DFT results

We ran PBEsol on MnGe (#191) (using the MnSn cell parameters) and found that its density of states N(E) averaged over approximately E_F ± 0.2 eV is 0.517 states/eV per atom, its spin polarisation near the Fermi level is -32.21 % and its largest local magnetic moment (spin contribution) is 2.457 Bohr magnetons. Experimentally, unstrained MnGe (B20 cubic, P213) has an ordered moment of 1.83 μB (for Mn, 10 K, neutron powder diffraction).